Simulation summary

When an isolated sheet of CdCl2-type nickelous iodide (2 layers) is calculated with LDA (remark: not the ground state), the EA is 5.2 eV. We ran PBE+D4 on a (100)-oriented surface of ordered Ga0.8Al0.2P (Imm2, orthorhombic) (7.8 Å film) and found that its EA is 4.2 eV. When a (100)-oriented surface of ordered In0.5Al0.5N (Pna2_1, orthorhombic) (14.4 Å film) is calculated with LAK, the EA is 4.1 eV. When the (100) surface of ZrO2 (Pca21) (7.8 Å film) is calculated with PBE, the EA is 3.6 eV. When ZrO2 (phase not stated) is measured, the electron affinity is 2.07 eV. When a (110)-oriented surface of tetragonal lanthanum orthovanadate (5.3 Å film) is calculated with r2SCAN, the EA is 3.7 eV. When a (11-20)-oriented surface of rubidium hexafluoroantimonate (R-3, rhombohedral) (15.5 Å film) is calculated with HSEsol, the EA is 4.0 eV. We ran PBE on the (100) surface of Sr2MgWO6 (I4/m) (5.6 Å film) and found that its EA is 2.1 eV. When an isolated sheet of BiSbSeTe2 is calculated with PBE, the EA is 4.5 eV. We ran HSE06@PBE on a (11-20)-oriented surface of ordered Cd0.5Zn0.5Te (P3m1, trigonal) (6.7 Å film) and found that its EA is 3.4 eV. When a (100)-oriented surface of ordered Cd0.5Zn0.5O (Pmn2_1, orthorhombic) (10.2 Å film) is calculated with PBEsol+D3(BJ), the EA is 4.8 eV. We ran PBE+D3(BJ) on an isolated sheet of MoSTe (P3m1, trigonal) (2 layers) (remark: doubtful) and found that its EA is 5.8 eV. When a sheet of WMo2S6 is calculated with PBE, the EA is 4.1 eV. When the (001) surface of alpha-cristobalite GeO2 (P41212) (11.0 Å film) is calculated with r2SCAN, the EA is 5.9 eV. We ran LDA on an isolated sheet of diarsenic triselenide (R-3m, rhombohedral) (1 layer) and found that its EA is 4.9 eV. When a sheet of H2FeO2 (P-3m1) (2 layers) is calculated with vdW-DF, the EA is 1.5 eV. When a (110)-cut slab of gallium monoarsenide (about 8 Å thick) is calculated with PBE, the EA is 3.9 eV. We ran HSE06@PBE on the (001) surface of YNbO4 (P2/c) (8.0 Å film) and found that its EA is 2.8 eV. We ran PBEsol on the (110) surface of SnGeTe2 (P4/mmm) (12.2 Å film) and found that its EA is 3.9 eV. When a (11-20)-oriented surface of In2NP (R3m, rhombohedral) (7.6 Å film) is calculated with r2SCAN, the EA is 4.5 eV. When a (10-10)-oriented surface of LiAgCl2 (R-3m, rhombohedral) (5.4 Å film) is calculated with PBE, the EA is 3.4 eV. When the (11-20) surface of Ga2PSb (R3m) (4.0 Å film) is calculated with PBEsol, the EA is 3.5 eV. We ran LDA on a (11-20)-oriented surface of ordered In0.5Al0.5As0.5Sb0.5 (P3m1, trigonal) (6.4 Å film) and found that its EA is 4.8 eV. We ran PBEsol on a (010)-oriented surface of SnBaO2 (P2_1/c, monoclinic) (10.9 Å film) and found that its EA is 1.5 eV. When a (11-20)-oriented surface of Li4PCl (R-3m, rhombohedral) (6.3 Å film) is calculated with PBE0@PBE, the EA is 2.2 eV. When a (11-20)-oriented surface of SnGe2Se2Te (P3m1, trigonal) (4.2 Å film) is calculated with r2SCAN, the EA is 3.9 eV. When a sheet of epsilon-InSe (P-6m2) (1 layer) is calculated with LDA, the EA is 4.8 eV. In the lab, InSe (layered, R3m) shows an electron affinity of 4.45 eV (few layers). We ran r2SCAN on a (11-20)-oriented surface of ordered In0.2Ga0.6Al0.2P (R3m, rhombohedral) (7.8 Å film) and found that its EA is 4.1 eV. When a (001)-oriented surface of magnesium monoxide (Pm-3n, cubic) (9.4 Å film) is calculated with HSE06@PBE, the EA is 3.5 eV. Experimentally, MgO (Fm-3m) has an electron affinity of 1 eV. When a (100)-oriented surface of ZnCd2S2Se (I-4m2, tetragonal) (6.1 Å film) is calculated with TPSS, the EA is 3.8 eV. We ran optB86b-vdW on an isolated sheet of germanium(II) sulfide and found that its EA is 3.3 eV. We ran PBEsol on a (11-20)-oriented surface of aluminum(III) oxide (R-3, rhombohedral) (9.6 Å film) and found that its EA is 3.6 eV. Experiment gives Al2O3 (phase not stated) an electron affinity of 1.35 eV. We ran PBE+D3(BJ) on a (11-20)-oriented surface of ordered Mg0.25Zn0.75O (P3m1, trigonal) (6.5 Å film) and found that its EA is 3.8 eV.